DFT (PBEsol) predicts that Hf2 O6 Pb1 Sr1 (Imm2, No. 44) has a mean electronic relative permittivity of 5.419 and a long-wavelength refractive index (mean over directions) of 2.328.
DFT (r2SCAN) predicts that Ag1 As1 Lu2 Se2 (I-4m2, No. 119) (lattice fixed to that of AgIn2AsSe2) (remark: without LO-TO splitting) has a highest zone-center phonon frequency of 223 cm⁻¹.
DFT (r2SCAN) predicts that Ti4AuAsC2 (P-6m2) has a formation energy of -0.90 eV per atom.
DFT (r2SCAN) predicts that Hg2 Se3 Te1 Zn2 (Cm, No. 8) ((001) in-plane biaxial strain of +2.4%, no out-of-plane cell relaxation) has a mean distance to the nearest neighbour of 2.565 Å, a shortest distance from Se to its first shell of neighbours of 2.470 Å and a longest distance from Se to its first shell of neighbours of 2.716 Å.
DFT (r2SCAN) predicts that In1 N1 Y3 (Pm-3m, No. 221) (biaxial ε∥ = +2.25%, (001) plane) has a volume of 23.0 Å³ per atom.
DFT (PBEsol) gives Al3 Ga2 In1 P6 (P-4m2, No. 115) (at 0.5 GPa) a calculated smallest direct gap of 1.502 eV.
r2SCAN+D3(BJ)-ATM predicts that Na2Hf2O5 (C2/m) has a calculated band gap of 4.08 eV.
DFT (PBEsol) predicts that Ag3 Bi1 O6 Tl2 (C2/m, No. 12) has a calculated band gap of 1.14 eV.
r2SCAN+SOC gives In1 Zr3 (P63/mmc, No. 194) a volume of 22.4 Å³ per atom. Measurements on In1 Zr3 (Pm-3m) find a volume of 22.18 Å³/atom (diffraction).
DFT (r2SCAN) predicts that Ag2 Ge1 Te4 Zn1 (I-4, No. 82) (shear strain of +1.2% between the [100] and [001] directions) has a lowest optical phonon at the zone centre (negative if imaginary) of 27.60 cm⁻¹.
DFT (LDA) gives Cd2 Fe3 Si1 (R-3m, No. 166) ((0001) in-plane biaxial strain of +2.4%, no out-of-plane cell relaxation) a density of states within about 0.2 eV of the Fermi level of 0.835 states/eV per atom, a spin polarisation near the Fermi level of -53.57 %, a largest spin moment on one atom of 1.846 μB and a mean in-plane stress, positive in tension of 7.827 GPa.
hybrid DFT (HSE06) predicts that ordered CaSe0.8Te0.2 (I4/m, No. 87) (biaxial ε∥ = -3%, (001) plane) has a calculated band gap of 2.68 eV.
hybrid DFT (HSE06) predicts that Bi1 Cu2 La1 O2 Se2 (P4mm, No. 99) has a calculated band gap of 1.03 eV.
mBEEF gives RbCl2 (I4/mmm) a formation energy of -1.54 eV per atom.
PET-OMat-S (machine-learned potential) predicts that Ba1 Sr1 Te4 Ti1 (P21/m, No. 11) has a formation energy of -1.25 eV per atom.
PET-OMat-S (machine-learned potential) predicts that Sc2Ga2AlN5 (R3m) has a lowest optical phonon at the zone centre (negative if imaginary) of 59.38 cm⁻¹.